Computed values

With r2SCAN, we obtain for rutile-type FeF2 an elastic stiffness coefficient c33 of 178 GPa, an elastic stiffness coefficient c44 of 36.3 GPa and an elastic stiffness coefficient c66 of 80.1 GPa. Experiment gives it a C33 of 173.2 GPa (298 K).
With HSEsol, we obtain for distorted-rutile NbO2 in I41/a an elastic stiffness coefficient c33 of 436 GPa, an elastic stiffness coefficient c44 of 95.0 GPa and an elastic stiffness coefficient c66 of 59.5 GPa. When it is measured, the C33 is 388 GPa (low-temperature phase (distorted rutile), single crystal, low temperature), the C44 is 94 GPa (295 K, ultrasonic velocities) and the C66 is 57 GPa (low-temperature phase (distorted rutile), single crystal, low temperature).